First-principles data

PBEsol predicts that Mg3In2 [P-3m1] has a volume per atom of 24.9 Å3/atom.

PBEsol predicts that dinickel boride [I4/mcm] (biaxial ε_∥ = -2%, (001) plane) has a volume per atom of 8.3 Å3/atom. When unstrained Ni2B (I4/mcm) is measured, the volume is 8.82 Å³/atom (diffraction).

r²SCAN predicts that LuScN2 [P3m1] has a volume per atom of 12.3 Å3/atom.

MS-PBEl gives wurtzite ZnS [P63mc] (+1.2% uniaxial strain along [11-20]) a volume per atom of 20.1 Å3/atom. In experiments on unstrained ZnS (P63mc), the volume is 19.81 Å³/atom (diffraction).

r²SCAN predicts that Cu2InAuSn2 [P-4m2] has a volume per atom of 20.1 Å3/atom.

r²SCAN gives cubic cesium silver bismuth bromide (under an applied pressure of 6 GPa) a volume per atom of 31.2 Å3/atom.

rVV10 gives ordered W0.25Mo0.75S0.25Se1.75 [P3m1] a volume per atom of 21.0 Å3/atom.

SevenNet-l3i5 (machine-learned potential) gives Ga3Al2Bi3Sb2 [C2] (biaxial ε_∥ = +2.4%, (001) plane) a volume per atom of 33.2 Å3/atom.

MS-B86bl predicts that palladium tetrachloride [I4_1md] (remark: doubtful: it relaxed to a cell whose proportions differ from the given one's by over 8%) has a volume per atom of 25.6 Å3/atom.

PBEsol gives ordered Mg0.5Zn0.5Se [R3m] (under an applied pressure of 1.5 GPa) a volume per atom of 23.6 Å3/atom.

MACE-MPA-0 (machine-learned potential) gives Lu2AgP2O [C2/m] a volume per atom of 17.8 Å3/atom.

GFN1-xTB (tight binding) predicts that Cu2ZnCl4 [I-42m] has a volume per atom of 23.5 Å3/atom.

HSE06 predicts that Cu2InBSe4 [I-4] has a volume per atom of 20.8 Å3/atom.

optB88-vdW gives Sb6S3Se2Te4 [Cm] (under an applied pressure of 3 GPa) a volume per atom of 28.4 Å3/atom.

GFN1-xTB (tight binding) predicts that anatase TiO2 [I41/amd] (-0.75% uniaxial strain along [100]) has a volume per atom of 10.2 Å3/atom. In the lab, unstrained TiO2 (I41/amd) shows a volume of 11.35 Å³/atom (298 K, diffraction).

HSE06 predicts that YCu2GeAs [I4mm] has a volume per atom of 17.2 Å3/atom.

LDA predicts that NaGaO2 [R-3m] (+1% biaxial strain in the (0001) plane) has a volume per atom of 10.1 Å3/atom. Measurements on unstrained NaGaO2 (Pna21) find a volume of 13.12 Å³/atom (diffraction).

PBEsol gives Hf2GaN [P6_3/mmc] a volume per atom of 15.1 Å3/atom.

r2SCAN-L predicts that lutetium(III) selenide [R-3c] has a volume per atom of 27.1 Å3/atom.

HSE06+D3(BJ) gives TeOBr2 [Pca2_1] (remark: doubtful: it relaxed to a cell whose proportions differ from the given one's by over 8%) a volume per atom of 24.8 Å3/atom.

r²SCAN predicts that ordered SnS0.8Se0.2 [R-3m] has a volume per atom of 25.0 Å3/atom.

LDA predicts that germanium disulfide [P4_2/nmc] has a volume per atom of 20.7 Å3/atom. Experimentally, GeS2 (I-42d) has a volume of 22.88 Å³/atom (diffraction).

PET-OMAD-S (machine-learned potential) predicts that CuIn2PSe2 [I-4m2] (at 4 GPa) has a volume per atom of 23.2 Å3/atom.

HSE12 gives W2GaC [P6_3/mmc] (under an applied pressure of 6 GPa) a volume per atom of 12.8 Å3/atom.

LDA predicts that KInSe [Cmcm] has a volume per atom of 29.4 Å3/atom.

MACE-MPA-0 (machine-learned potential) gives AuGeTe4 [C2/m] (biaxial ε_∥ = -2.4%, (010) plane) a volume per atom of 27.1 Å3/atom.

PET-OMat-S+D3(BJ) (machine-learned potential) gives stannite-type Cu2CdGeTe4 (uniaxially strained by -1.6% along [001]) a volume per atom of 28.1 Å3/atom.

PBEsol gives Sn7C [Cm] a volume per atom of 28.6 Å3/atom.

r²SCAN gives Ti2AlSb3 [P-4m2] a volume per atom of 20.4 Å3/atom.

LDA gives BeCd2Te3 [P3m1] a volume per atom of 28.8 Å3/atom.

r²SCAN predicts that Al3As2Bi [Imm2] has a volume per atom of 25.6 Å3/atom.

r²SCAN gives ZnAg [P4/nmm] a volume per atom of 15.6 Å3/atom. Experimentally, ZnAg (Pm-3m) has a volume of 15.72 Å³/atom (diffraction).